At the PBEsol level, the scandium tin telluride ScSnTe (P4/nmm, #129) shows a unit-cell parameter a of 4.052 Å, a lattice parameter c of 8.843 Å, a theoretical density of 6.663 g/cm^3, a mean distance to the closest neighbouring atom of 2.952 Å, a shortest bond length from Te to its first coordination sphere of 2.995 Å and a longest center-to-vertex distance in the Te coordination polyhedron of 3.069 Å.

According to HSE06, Al$_3$P$_2$Sb (P$\bar{4}$m2, #115) has a unit-cell parameter a of 4.037 Å, a lattice parameter c of 17.06 Å, a theoretical density of 3.162 g/cm^3 and a mean distance to the closest neighbouring atom of 2.455 Å.

At the PBEsol level, Ag$_2$ZnSiS$_4$ (Pc, #7) shows a unit-cell parameter a of 6.369 Å, a unit cell dimension b of 6.519 Å, a lattice parameter c of 10.03 Å, a theoretical density of 4.497 g/cm^3, a mean distance to the closest neighbouring atom of 2.247 Å and a β (conventional cell) of 129.1 °. Experimentally, Ag2ZnSiS4 (Pc) has a density of 4.366 g/cm³ (monoclinic, calculated from X-ray cell).

At the r2SCAN level, C15b ZrNi$_5$ shows a unit-cell parameter a of 6.647 Å, a theoretical density of 8.699 g/cm^3 and a mean distance to the closest neighbouring atom of 2.467 Å. In experiments on ZrNi5 (F-43m), a = 6.71 Å (powder X-ray diffraction).

At the r2SCAN level, HgBe$_3$S$_2$Se$_2$ (Pmm2, #25) (-0.8% biaxial strain in the (001) plane) shows a unit-cell parameter a of 3.617 Å, a unit cell dimension b of 3.651 Å, a lattice parameter c of 10.98 Å, a theoretical density of 5.148 g/cm^3, a mean distance to the closest neighbouring atom of 2.214 Å and a shortest bond length from Se to its first coordination sphere of 2.216 Å.

According to r2SCAN, ordered Zr$_{0.5}$Ti$_{0.5}$O$_2$ (C2, #5) has a unit-cell parameter a of 5.538 Å, a unit cell dimension b of 5.551 Å, a lattice parameter c of 5.732 Å, a theoretical density of 4.342 g/cm^3, a mean distance to the closest neighbouring atom of 1.931 Å and a β (conventional cell) of 118.2 °. In the lab, Zr0.5Ti0.5O2 (orthorhombic, Pbcn) shows a density of 5.15 g/cm³ (theoretical density from unit cell).

According to rVV10, AsSeCl (C2/m, #12) has a unit-cell parameter a of 12.50 Å, a unit cell dimension b of 3.786 Å, a lattice parameter c of 6.575 Å, a theoretical density of 4.136 g/cm^3, a mean distance to the closest neighbouring atom of 2.660 Å and a mean interatomic distance between selenium and its 3 nearest neighbouring atoms of 2.609 Å.

At the r2SCAN level, the Y-Hg-In compound Y$_3$Hg$_2$In (P4/mmm, #123) shows a unit-cell parameter a of 3.706 Å, a lattice parameter c of 11.28 Å, a theoretical density of 8.389 g/cm^3, a mean distance to the closest neighbouring atom of 3.214 Å and a mean interatomic distance between mercury and its 14 nearest neighbouring atoms of 3.425 Å.

According to r2SCAN, TaNbW4Mo2 (P-4m2) has a unit-cell parameter a of 4.514 Å, a lattice parameter c of 6.377 Å, a theoretical density of 15.35 g/cm^3 and a mean distance to the closest neighbouring atom of 2.763 Å.

At the HSE06 level, In$_3$Ga$_2$P$_4$As (Imm2, #44) shows a unit-cell parameter a of 4.063 Å, a unit cell dimension b of 4.073 Å, a lattice parameter c of 29.01 Å, a theoretical density of 4.723 g/cm^3, a mean distance to the closest neighbouring atom of 2.467 Å and a shortest bond length from In to its first coordination sphere of 2.536 Å.

According to r2SCAN, the yttrium germanide YGe (P2$_1$/m, #11) has a unit-cell parameter a of 4.287 Å, a unit cell dimension b of 3.955 Å, a lattice parameter c of 5.776 Å, a theoretical density of 5.900 g/cm^3, a mean distance to the closest neighbouring atom of 2.829 Å and a mean interatomic distance between germanium and its 2 nearest neighbouring atoms of 2.687 Å.

According to r2SCAN, the scandium gallium aluminum nitride Sc$_2$GaAlN$_4$ (I$\bar{4}$, #82) (+1.6% biaxial strain in the (001) plane) has a unit-cell parameter a of 4.774 Å, a lattice parameter c of 8.918 Å, a theoretical density of 3.965 g/cm^3, a mean distance to the closest neighbouring atom of 1.968 Å, a shortest bond length from Ga to its first coordination sphere of 1.981 Å and a longest center-to-vertex distance in the Ga coordination polyhedron of 1.981 Å.

At the r2SCAN level, the tin carbide Sn$_7$C (Pmm2, #25) (+1.5% uniaxial strain along [001]) shows a unit-cell parameter a of 4.321 Å, a unit cell dimension b of 8.762 Å, a lattice parameter c of 6.285 Å, a theoretical density of 5.882 g/cm^3, a mean distance to the closest neighbouring atom of 2.533 Å and a shortest bond length from C to its first coordination sphere of 2.236 Å.

According to r2SCAN, RbPt2Se3 (R-3m) has a unit-cell parameter a of 7.431 Å, a lattice parameter c of 20.44 Å, a theoretical density of 7.265 g/cm^3 and a mean distance to the closest neighbouring atom of 2.633 Å.

According to r2SCAN+rVV10, FeF4 (Cmmm) (remark: not the ground state; doubtful: two programs disagree under rVV10) has a unit-cell parameter a of 6.073 Å and a unit cell dimension b of 6.602 Å.

According to r2SCAN+rVV10, tin(II) iodide (SnI$_2$) (P3m1, #156) has a unit-cell parameter a of 4.473 Å, a lattice parameter c of 21.12 Å, a theoretical density of 5.071 g/cm^3, a mean distance to the closest neighbouring atom of 3.184 Å, a shortest bond length from I to its first coordination sphere of 3.183 Å and a longest center-to-vertex distance in the I coordination polyhedron of 3.184 Å. In experiments on SnI2 (monoclinic, C2/m), the density is 5.28 g/cm³.